{"formula": "Hf4Zn2In5", "sg": "P2/m", "xc": "DFT (r2SCAN)", "mean distance from Hf to its 12 nearest neighbours [Å]": 3.057}
{"formula": "Cs4TeHI", "sg": "I4mm", "xc": "DFT (PBEsol)", "elastic constant C33 [GPa]": 20.23, "elastic constant C44 [GPa]": 4.15, "Poisson's ratio (Hill average)": 0.297, "longitudinal speed of sound in a polycrystal [km/s]": 2.073, "transverse speed of sound in a polycrystal [km/s]": 1.113, "elastic Debye temperature [K]": 103.9}
{"formula": "CoNi6Cu", "sg": "P4/mmm", "case": "neutral Cu-on-Ni antisite (next to 4 Co and 8 Ni), 32-atom cell, from the pure elements", "xc": "rev-vdW-DF2", "remark": "doubtful: it includes the strain energy of another functional's geometry", "formation energy [eV]": 0.28}
{"formula": "ScPd6Ge2", "sg": "P-62m", "xc": "r²SCAN+rVV10", "calculated band gap [eV]": 0.00}
{"formula": "RhCu3Al6(11-20) surface", "sg": "P3m1", "case": "6.2-Å-thick slab", "xc": "PET-MAD-S 1.6 (machine-learned potential)", "surface energy [J/m2]": 1.42}
{"formula": "Hf5PtZn4(101) surface", "sg": "P4/mmm", "case": "12.9-Å-thick slab", "xc": "DFT (PBEsol)", "surface energy [J/m2]": 2.03}
{"formula": "V5Mo7", "sg": "C2/m", "xc": "DFT (PBEsol)", "remark": "without LO-TO splitting", "highest zone-center phonon frequency [cm-1]": 308}
{"formula": "NiTaO4", "sg": "I41md", "xc": "DFT (r2SCAN)", "volume [Å³/atom]": 10.6}
{"formula": "Sc4IrNi2(0001) surface", "sg": "R-3m", "case": "21.5-Å-thick slab", "xc": "DFT (PBEsol)", "surface energy [J/m2]": 1.07}
{"formula": "CoNiCu2", "sg": "P2/m", "case": "zinc atom occupying a copper lattice site (next to 2 Co, 6 Cu and 4 Ni), 12.5% Zn doping", "xc": "DFT (r2SCAN)", "density of states within about 0.4 eV of the Fermi level [states/eV per atom]": 0.610, "spin polarisation near the Fermi level [%]": -48.58, "net spin moment of the cell [μB]": 9.161, "largest spin moment on one atom [μB]": 1.951}
{"formula": "Ta8RuAlC6", "sg": "P-6m2", "xc": "PET-MAD-S 1.6 (machine-learned potential)", "bulk modulus [GPa]": 211}
{"formula": "Pd", "sg": "Fm-3m", "case": "(111) surface, 13.4 Å film", "xc": "DFT (PBEsol)", "work function [eV]": 5.36, "measured": "work function = 5.55 eV ((111) face)"}